Simulation summary

## LiMgMnIn12Al2As16 (space group Fmm2)
r2SCAN+rVV10 results
theoretical bandgap energy: 0.00 eV

## PdIn14Ge6S28 (space group P-1)
r2SCANh results
theoretical bandgap energy: 1.58 eV

## Ag6Sn6WSb3Te16 (space group R-3m)
r²SCAN results
theoretical bandgap energy: 0.00 eV

## sodium silver arsenide Na2AgAs (space group Cmcm)
r2SCAN+rVV10 results
theoretical bandgap energy: 1.00 eV

## W3MoAs8Te8 (space group R3m)
HSE results
theoretical bandgap energy: 0.96 eV

## mercury cadmium niobium oxide HgCdNb2O7 (space group Ima2)
r²SCAN results
theoretical bandgap energy: 1.75 eV

## Fe-Ir-Al compound Fe4Ir3Al (space group Immm)
r²SCAN results
theoretical bandgap energy: 0.00 eV

## cesium copper magnesium telluride CsCuMgTe2 (space group I-4m2)
HSE results
theoretical bandgap energy: 2.76 eV

## lithium strontium cadmium arsenide Li2SrCdAs2 (space group P-3m1)
G0W0 with spin-orbit coupling results
theoretical bandgap energy: 1.11 eV

## tungsten rhenium oxide W5Re2O22 (space group P-1)
r2SCAN+U+rVV10 results
theoretical bandgap energy: 1.89 eV

## calcium lead copper oxide Ca7PbCu8O16 (space group P4/mmm)
HSE results
theoretical bandgap energy: 1.99 eV

## TaNbO4F2 (space group Pmmn)
r2SCAN+rVV10 results
theoretical bandgap energy: 2.92 eV

## MgCdBe2S4 (space group Pc)
HSE results
theoretical bandgap energy: 4.17 eV

## Zn4Sb2Te3 (space group P222_1)
HSE results
theoretical bandgap energy: 1.70 eV

## 2H-tin disulfide
HSE06+D3 results
theoretical bandgap energy: 2.19 eV
experiment: band gap 2.28 eV (single crystal, XPS and inverse photoemission)

## Sn2Nb2O7 (space group C2/c)
HSE results
theoretical bandgap energy: 1.77 eV
experiment: Sn2Nb2O7 (pyrochlore, cubic, Fd-3m): band gap 2.22 eV (powder, UV-vis diffuse reflectance)

## indium sulfide (space group Cc)
HSE06+D3 results
theoretical bandgap energy: 2.17 eV
experiment: In2S3 (I41/amd): band gap 2.12 eV (powder, optical characterisation)

## SnMoO4F2 (space group P-1)
HSE results
theoretical bandgap energy: 4.86 eV

## cesium hafnium rhenium nitride CsHfReN4 (space group R-3m)
HSE results
theoretical bandgap energy: 2.82 eV

## ThHfSi2O8 (space group C2/c)
HSE results
theoretical bandgap energy: 7.14 eV

## rubidium calcium vanadium oxide RbCaVO4 (space group P2_1/m)
an optimally tuned hybrid with spin-orbit coupling results
theoretical bandgap energy: 6.90 eV

## monoclinic vanadium dioxide (space group P2_1/c)
r2SCAN+U results
theoretical bandgap energy: 0.51 eV
experiment: optical gap 0.6 eV (threshold of d-d transitions, optical absorption)

## AlSbO3 (space group R-3)
HSE results
theoretical bandgap energy: 3.83 eV

## CuGaOS (space group P2_1/c)
HSE results
theoretical bandgap energy: 1.16 eV

## strontium gallium telluride SrGa2Te4 (space group I422)
HSE results
theoretical bandgap energy: 0.92 eV
experiment: SrGa2Te4 (I4/mcm): band gap 0.93 eV (powder, 295 K, diffuse reflectance)

## Cs6As2Se7 (space group P2_1)
HSE06+D3 results
theoretical bandgap energy: 1.91 eV

## Lu-Mg-Sn compound Lu2Mg7Sn (space group P4/mmm)
r²SCAN results
theoretical bandgap energy: 0.00 eV

## Cs2RbAl2AsSe3 (space group Pnma)
HSE results
theoretical bandgap energy: 2.27 eV

## cesium samarium silver selenide CsSm2AgSe4 (space group Cmcm)
r²SCAN results
remark: 4f levels left out
theoretical bandgap energy: 1.51 eV

## PbMg4Zn14Sn3Te2O32 (space group C2)
HSE results
theoretical bandgap energy: 3.01 eV

## rubidium potassium bismuth selenide RbK2BiSe3 (space group P2_13)
G0W0 with spin-orbit coupling results
theoretical bandgap energy: 3.38 eV

## lanthanum tungsten oxide La6WO12 (space group R-3)
HSE results
theoretical bandgap energy: 4.56 eV